Pt4Hf2Mg2SbAs3 (C2), -0.8% biaxial strain in the (001) plane by SevenNet-l3i5 (machine-learned potential) → atomic volume 20.0 Å3/atom
double perovskite strontium iron molybdenum oxide (I4/m) by r2SCAN meta-GGA → atomic volume 12.3 Å3/atom; vs measured: Sr2FeMoO6 (I4/mmm): volume 12.28 Å³/atom (diffraction)
Ga6AlP6Sb (R3m) by r2SCAN meta-GGA → atomic volume 21.4 Å3/atom
MnSTe (F-43m) by AM05 → atomic volume 18.4 Å3/atom
PdPt6Fe (I4/mmm) by EAM (force field) → atomic volume 14.4 Å3/atom
AgK2 (P6/mmm) by DFT-LDA → atomic volume 32.5 Å3/atom
ZnPb3SSe3 (Cm) by DFT (PBEsol) → atomic volume 27.0 Å3/atom
InSbSeTe2 (R3m), at 4 GPa by DFT-LDA → atomic volume 26.1 Å3/atom